{"formula": "CdAsP", "sg": "Pna21", "xc": "HSEsol", "mean atomic volume [Å³ per atom]": 25}
{"formula": "Li₃V₂Sb₄", "sg": "P6₃/mmc", "xc": "PBEsol", "mean atomic volume [Å³ per atom]": 19}
{"formula": "BaBS3", "sg": "P1", "xc": "r2SCAN+rVV10", "mean atomic volume [Å³ per atom]": 25}
{"formula": "Bi₈Se₃", "sg": "R3̄m", "xc": "r2SCAN+rVV10", "mean atomic volume [Å³ per atom]": 32}
{"formula": "ordered CdSiSb₁.₅P₀.₅", "sg": "C2", "xc": "HSE06", "mean atomic volume [Å³ per atom]": 28}
{"formula": "Cr3BO6", "sg": "Pnma", "xc": "r2SCAN", "mean atomic volume [Å³ per atom]": 9, "experiment": "volume 9.14 Å³/atom (diffraction)"}
{"formula": "Li₂CaO₂", "sg": "P3̄m1", "xc": "r2SCAN+rVV10", "mean atomic volume [Å³ per atom]": 10}
{"formula": "CdF₂ (cadmium(II) fluoride)", "sg": "P4₂/mnm", "xc": "r2SCAN", "mean atomic volume [Å³ per atom]": 15, "experiment": "CdF2 (Fm-3m): volume 13.03 Å³/atom (diffraction)"}
{"formula": "Ba₂MoO₅", "sg": "P1", "xc": "HSE06", "mean atomic volume [Å³ per atom]": 20}
{"formula": "GdNiSi₂", "sg": "Cmcm", "xc": "r2SCAN", "mean atomic volume [Å³ per atom]": 16}
{"formula": "Ruddlesden-Popper Sr₃Fe₂O₆", "xc": "r2SCAN", "mean atomic volume [Å³ per atom]": 14}
{"formula": "BaCuSn₂", "sg": "Cmcm", "xc": "r2SCAN", "mean atomic volume [Å³ per atom]": 28}
{"formula": "Hf₄BN₂", "sg": "R3̄m", "xc": "r2SCAN", "mean atomic volume [Å³ per atom]": 14}
{"formula": "LiTb₂RuO₆", "sg": "P2₁/c", "xc": "r2SCAN+rVV10", "mean atomic volume [Å³ per atom]": 11}
{"formula": "PbCu₂SeS₂", "sg": "Cmc2₁", "xc": "r2SCAN", "mean atomic volume [Å³ per atom]": 22}
{"formula": "geversite (platinum diantimonide)", "xc": "r2SCAN+rVV10", "mean atomic volume [Å³ per atom]": 23, "experiment": "volume 22.28 Å³/atom (diffraction)"}
{"formula": "Y₂Fe₂Cl", "sg": "P6₃/mmc", "xc": "r2SCAN", "mean atomic volume [Å³ per atom]": 21}
{"formula": "BaCoSiO₄ (barium cobalt orthosilicate)", "sg": "P6₃", "xc": "r2SCAN+U+rVV10", "mean atomic volume [Å³ per atom]": 15}
{"formula": "Co₃Ga₂Ge", "sg": "Cmmm", "xc": "r2SCAN", "mean atomic volume [Å³ per atom]": 12}
{"formula": "FePd₁₅Sn₄", "sg": "P4/mmm", "xc": "r2SCAN", "mean atomic volume [Å³ per atom]": 16}
{"formula": "Ca₂ScRuO₆", "sg": "P2₁/c", "xc": "r2SCAN", "mean atomic volume [Å³ per atom]": 12}
{"formula": "Ruddlesden-Popper Sr2TiO4", "sg": "I4/mmm", "xc": "r2SCAN", "mean atomic volume [Å³ per atom]": 14, "experiment": "volume 13.58 Å³/atom (diffraction)"}
{"formula": "Mn₅Ir", "sg": "Cmmm", "xc": "SCAN", "mean atomic volume [Å³ per atom]": 14}
{"formula": "ordered ZnSe₀.₈S₀.₂", "sg": "I4̄", "xc": "r2SCAN", "mean atomic volume [Å³ per atom]": 22}
{"formula": "Gd₂Cu(SO₄)₂(TeO₃)₂", "sg": "P1̄", "xc": "r2SCAN+U", "mean atomic volume [Å³ per atom]": 14, "experiment": "volume 13.49 Å³/atom (100 K, diffraction)"}
{"formula": "Li₂AgF₅", "sg": "C2/m", "xc": "r2SCAN", "mean atomic volume [Å³ per atom]": 14}
{"formula": "γ′-TiCo₃", "xc": "r2SCAN", "mean atomic volume [Å³ per atom]": 12, "experiment": "volume 11.80 Å³/atom (diffraction)"}
{"formula": "ZrNiSi", "sg": "Pnma", "xc": "r2SCAN", "mean atomic volume [Å³ per atom]": 15}
{"formula": "Na4MgSi2Se6", "sg": "C2", "xc": "r2SCAN", "mean atomic volume [Å³ per atom]": 24}
{"formula": "Sc₄SiS₃", "sg": "I4/mmm", "xc": "r2SCAN", "mean atomic volume [Å³ per atom]": 18}
{"formula": "Mg₃V₂O₈ (magnesium orthovanadate)", "sg": "Cmce", "xc": "r2SCAN", "mean atomic volume [Å³ per atom]": 11}
{"formula": "LiFe₂Rh₃O₈", "sg": "R3m", "xc": "r2SCAN+U", "mean atomic volume [Å³ per atom]": 11}